DFT results

DFT-PBEsol predicts that C3Ga2InTl3 (P-62m) has a density of states within about 0.2 eV of the Fermi energy of 0.295 states/eV per atom.
DFT (LDA) predicts that GaZr (Pnma) has a density of states within about 0.2 eV of the Fermi energy of 0.567 states/eV per atom.
DFT-PBEsol gives SrSiN2 (P-6m2) a density of states within about 0.2 eV of the Fermi energy of 0.504 states/eV per atom and an average vF of 4.841 10⁵ m/s.
DFT-PBE gives Co7Fe (P4/mmm) a density of states within about 0.2 eV of the Fermi energy of 1.079 states/eV per atom, a DOS spin polarization near EF of -70.23 % and a largest atomic spin magnetic moment of 2.551 μB.
DFT (r2SCAN) predicts that L10 CuNi (remark: doubtful) has a density of states within about 0.2 eV of the Fermi energy of 1.030 states/eV per atom.
DFT-PBEsol gives FeHS2 (Cmcm) (remark: doubtful) a density of states within about 0.2 eV of the Fermi energy of 0.742 states/eV per atom.
rVV10 gives GaIn3N4 (Pmm2) (remark: doubtful) a density of states within about 0.2 eV of the Fermi energy of 0.015 states/eV per atom.
DFT (LDA) gives Ge2Pb (P-3m1) a density of states within about 0.2 eV of the Fermi energy of 0.103 states/eV per atom, a polycrystalline shear modulus in the Voigt-Reuss-Hill approximation of 31.34 GPa, a Young's modulus (Voigt–Reuss–Hill average) of 78.51 GPa, an elastic stiffness constant C11 of 98.46 GPa, an elastic stiffness constant C12 of 31.42 GPa and an elastic stiffness constant C13 of 27.32 GPa.
AM05 predicts that CMoNTi3 (Imm2) (uniaxially strained by +3% along [010]) has a density of states within about 0.2 eV of the Fermi energy of 0.461 states/eV per atom.
MS2 gives FeMn (Pm-3m) a density of states within about 0.2 eV of the Fermi energy of 0.797 states/eV per atom, an average vF of 4.103 10⁵ m/s, a DOS spin polarization near EF of 80.78 % and a largest atomic spin magnetic moment of 2.640 μB.
DFT-PBE predicts that MoN2Zr (P-6m2) (biaxially strained by -0.5% in the (0001) plane) has a density of states within about 0.2 eV of the Fermi energy of 0.395 states/eV per atom, an average vF of 4.436 10⁵ m/s, a ΔE vs. the undeformed cell of 0.897 meV/atom and an average in-plane normal stress (+ tensile, − compressive) of -2.624 GPa.
PBEsol+D3 predicts that cubic Laves phase Al2Ca has a density of states within about 0.2 eV of the Fermi energy of 0.449 states/eV per atom.
WC gives N4Ru3Ta (P-3m1) (in the unit cell of TaMo3N4) a density of states within about 0.2 eV of the Fermi energy of 0.860 states/eV per atom.
DFT (LDA) predicts that a sheet of FeCoO4 (+4% biaxial strain in its plane) has a density of states within about 0.2 eV of the Fermi energy of 0.770 states/eV per atom, a largest atomic spin magnetic moment of 1.710 μB and an avg. in-plane σ2D (tension > 0) of 5.863 N/m.
vdW-DF-C09 gives Br2InNbP2 (P2/m) (remark: doubtful) a density of states within about 0.2 eV of the Fermi energy of 0.502 states/eV per atom.
DFT-PBE gives CoPt (P4/mmm) (on the lattice of PdPt) a density of states within about 0.2 eV of the Fermi energy of 1.223 states/eV per atom, an average vF of 3.345 10⁵ m/s, a DOS spin polarization near EF of -67.89 % and a largest atomic spin magnetic moment of 2.028 μB. As measured, CoPt (P4/mmm) has an ordered moment of 1.7 μB (for Co, on a powder).